DFT results

As$_{2}$GaIn$_{2}$Sb (space group #44), +1.5% biaxial strain in the (001) plane
functional: MACE-MPA-0 (machine-learned potential)
mean atomic volume: 30 Å³/atom

hexagonal cadmium telluride (space group #186)
functional: PET-MAD-S 1.6+D3(BJ) (machine-learned potential)
mean atomic volume: 35 Å³/atom
experimental value: CdTe (F-43m): volume 34.01 Å³/atom (diffraction)

AlLaO$_{6}$Y$_{2}$ (space group #31)
functional: PBEsol
mean atomic volume: 14 Å³/atom

marcasite-type FeP2 (space group Pnnm)
functional: PBE
mean atomic volume: 13 Å³/atom

AlLa$_{2}$O$_{6}$Sc (space group #87), at 4 GPa
functional: r2SCAN
mean atomic volume: 12 Å³/atom

C$_{2}$HfO$_{8}$Ti (space group #119), at 1.5 GPa
functional: vdW-DF-cx
mean atomic volume: 9 Å³/atom

CoNbPtSi$_{3}$ (space group #26)
functional: PBE
mean atomic volume: 15 Å³/atom

Bi$_{2}$GeSnTe$_{5}$ (space group #160)
functional: optB88-vdW
mean atomic volume: 35 Å³/atom

CuNi$_{2}$Pb (space group #156)
functional: PBE
mean atomic volume: 14 Å³/atom

Cu (space group Fm-3m), +2% biaxial strain in the (001) plane
functional: PBE
mean atomic volume: 12 Å³/atom
experimental value: unstrained Cu (Fm-3m): volume 11.81 Å³/atom (diffraction)

InGa2PBi2 (space group I-4m2), +2% uniaxial strain along [100]
functional: SevenNet-0 (machine-learned potential)
mean atomic volume: 30 Å³/atom

Au$_{3}$Co$_{2}$In$_{3}$ (space group #156), +3% uniaxial strain along [0001]
functional: rVV10
mean atomic volume: 22 Å³/atom

Co$_{3}$Pt$_{2}$Re$_{3}$ (space group #187)
functional: PET-OMat-S (machine-learned potential)
mean atomic volume: 14 Å³/atom

CoRu (space group #65), at 6 GPa
functional: PBEsol
mean atomic volume: 12 Å³/atom

Ti2S3O (space group Amm2), -1.6% uniaxial strain along [010]
functional: PET-OMat-S (machine-learned potential)
mean atomic volume: 17 Å³/atom

CGe$_{2}$ (space group #119)
functional: SevenNet-0 (machine-learned potential)
remark: doubtful: it relaxed to a cell whose proportions differ from the given one's by over 8%
mean atomic volume: 15 Å³/atom

spinel CdY2S4 (space group Fd-3m)
functional: PBEsol
mean atomic volume: 25 Å³/atom

Co$_{3}$Pd (space group #44), spins ferromagnetic
functional: PBE
mean atomic volume: 12 Å³/atom

tetragonal rutile vanadium dioxide, -0.8% biaxial strain in the (100) plane
functional: PBEsol
mean atomic volume: 10 Å³/atom
experimental value: unstrained VO2 (P42/mnm): volume 9.77 Å³/atom (diffraction)

BaIrAgIn2 (space group I4mm)
functional: PBEsol
mean atomic volume: 24 Å³/atom

RuO$_{4}$ (ruthenium tetroxide) (space group #15)
functional: r2SCAN+rVV10
mean atomic volume: 14 Å³/atom

Cl$_{8}$Li$_{6}$Mg (space group #225), -2.25% biaxial strain in the (110) plane
functional: PET-OMAD-S (machine-learned potential)
mean atomic volume: 17 Å³/atom

ordered W$_{0.5}$Mo$_{0.5}$N (space group #156), -1.5% biaxial strain in the (10-10) plane
functional: PET-OMAD-S (machine-learned potential)
mean atomic volume: 11 Å³/atom

CdAl$_{2}$Se$_{4}$ (cadmium aluminum selenide) (space group #227)
functional: r2SCAN
mean atomic volume: 23 Å³/atom
experimental value: CdAl2Se4 (I-4): volume 25.20 Å³/atom (diffraction)